Calculated properties

Compound & Symmetry & Case & Method & Remark & Result & experiment \\
\hline
CaLaIn4 & Imm2 & - & vdW-DF-C09 & - & formation energy from the elements -0.50 eV per atom & - \\
BeHg$_3$S$_2$Se$_2$ & Fmm2 & biaxial ε$_∥$ = +1%, (001) plane & PBEsol & - & ΔE vs. the undeformed cell 0.872 meV atom⁻¹; average of the two in-plane principal stresses (tension taken as positive) 0.591 GPa & - \\
TiMoS$_4$ & R3m & uniaxially strained by -2.4% along [1$\bar{1}$00] & r²SCAN+SOC & - & electronic density of states near the Fermi level (within about 0.2 eV) 0.227 states/eV per atom & - \\
W$_3$Sn & Pm$\bar{3}$n & - & rev-vdW-DF2 & - & formation energy from the elements 0.36 eV per atom & - \\
Mn$_2$OsC$_6$As$_6$ & P$\bar{3}$1m & - & PBEsol & - & lowest zone-center optical phonon frequency (negative if imaginary) 23.37 cm-1 & - \\
MgCdZn$_2$ & Cmmm & - & MACE-MPA-0 (machine-learned potential) & - & formation energy from the elements 0.00 eV per atom & - \\
Y$_{10}$PN & P2/m & - & PET-OMAD-S (machine-learned potential) & without LO-TO splitting & top zone-centre optical mode 399 cm-1 & - \\
LaPdGa & P-6m2 & - & r²SCAN & - & formation energy from the elements -0.87 eV per atom & - \\
Ti3TaAl2C2 & P3m1 & - & r²SCAN+D3(BJ)-ATM+SOC & - & formation energy from the elements -0.80 eV per atom & - \\
Ca$_2$MgAl$_3$ & R$\bar{3}$m & - & vdW-DF3-opt1 & - & V/N 22.2 A^3/atom & - \\
AgAlSiS$_4$ & I$\bar{4}$ & - & N12 & - & orientationally averaged effective hole mass (harmonic average) 1.562 m₀; G$_{Hill}$ 20.50 GPa; VRH Young's modulus 52.94 GPa; elastic constant C$_{11}$ 63.06 GPa; elastic constant C$_{12}$ 22.47 GPa & - \\
Sn$_3$Ge$_5$ & P$\bar{4}$3m & - & HSE06 & - & calculated energy band gap 0.00 eV & - \\
Ca2GaAl & R3m & - & r²SCAN+D3(BJ) & - & bulk modulus K 31 GPa & - \\
Sc$_2$Te$_2$Se & Cc & - & PBEsol & - & formation energy from the elements -1.33 eV per atom & - \\
TaZrCrRu & P4mm & at the lattice parameters of TaNbCrRu & r²SCAN & - & lowest zone-center optical phonon frequency (negative if imaginary) 123.7 cm-1 & - \\
NbVPd$_2$ & P4/mmm & - & MACE-MPA-0 (machine-learned potential) & - & lowest zone-center optical phonon frequency (negative if imaginary) 118.7 cm-1 & - \\
CsRbLi$_4$Bi$_2$ & Pmm2 & - & LDA & - & electron effective mass m* 0.11 m₀ & - \\
B19 MoIr & Pmma & - & optB88-vdW & - & formation energy from the elements -0.35 eV per atom & - \\
Ba2TlIO6 & R-3 & - & evGW0@PBEsol & - & calculated energy band gap 3.86 eV & - \\
MgVO$_2$ & C2/m & uniaxially strained by +1% along [100] & PBEsol+U & - & net magnetization 0.00 μ_B/atom & - \\
BaPtSnGe2 & I4mm & - & r²SCAN & - & resistivity ρ at 300 K 18.0 micro-ohm cm & - \\
Sr$_4$SeTe$_3$ & Cmmm & - & PBEsol & - & V/N 34.5 A^3/atom & - \\
Ba$_2$Sr$_2$AsSbBr$_2$ & P2/m & - & DD-RSH-CAM & - & calculated energy band gap 1.99 eV & - \\
Rh$_2$Ir & Immm & - & vdW-DF-cx & - & calculated energy band gap 0.00 eV & - \\
ZrN & P-62m & - & r²SCAN & - & V/N 13.2 A^3/atom & ZrN (Fm-3m): volume 11.99 Å³/atom (diffraction) \\
InGaPSb & Pmn2$_1$ & - & r²SCAN & metallic, and in good metals electrons carry most of the heat; the lattice part leaves out scattering by electrons, so may be too high & lowest zone-center optical phonon frequency (negative if imaginary) 35.52 cm-1; κ$_l$,avg (300 K) 11.86 W/mK; direction-averaged lattice contribution to the thermal conductivity at 300 K with every element isotopically pure 11.96 W/mK & - \\
K5PS & P4/mmm & - & PBEsol & - & electron effective mass m* 0.20 m₀ & - \\
V$_3$Ni$_2$ & I4/mmm & uniaxially strained by +1% along [001] & r²SCAN+rVV10 & - & electronic density of states near the Fermi level (within about 0.2 eV) 0.849 states/eV per atom; ΔE vs. the undeformed cell 1.133 meV atom⁻¹; σ$_{uniaxial}$ (tensile > 0) 3.115 GPa & - \\
Hf$_2$TiS$_4$Se$_2$ & P3m1 & at the lattice parameters of Hf$_2$SnS$_4$Se$_2$ & HISS & - & calculated energy band gap 1.44 eV & - \\
YZn$_2$Ga$_2$ & I4/mmm & - & PBEsol & - & ρλ perpendicular to the c-axis 14.42 10⁻¹⁶ Ω m²; ρλ along the c-axis 21.02 10⁻¹⁶ Ω m²; ν (Hill average) 0.288; longitudinal wave speed c$_L$ in a polycrystal 4.593 km s⁻¹; speed of sound (shear waves, polycrystal) 2.505 km s⁻¹; Debye temperature derived from elastic moduli 320.0 K & - \\
Co$_4$Cu$_5$ & I4/mmm & - & PBEsol & - & electronic density of states near the Fermi level (within about 0.2 eV) 0.854 states/eV per atom; electron spin polarization in an energy window around E$_F$ -63.65 %; G$_{Hill}$ 75.61 GPa; VRH Young's modulus 201.0 GPa; elastic constant C$_{11}$ 323.8 GPa; elastic constant C$_{12}$ 96.59 GPa & - \\
barium zincate & R$\bar{3}$m & pressure: 2 GPa & HSE06 & - & calculated lowest direct band-gap energy E$_{dir}$ 4.695 eV & - \\